Ag4Bi2O5 (Pnna): calculated and measured properties

Volume. Calculations give 17.48 Å³/atom with HSE06, 15.96 Å³/atom with r2SCAN+rVV10, 16.58 Å³/atom with r2SCANh and 16.54 Å³/atom with r2SCAN. In the lab it is 16.22 Å³/atom (diffraction).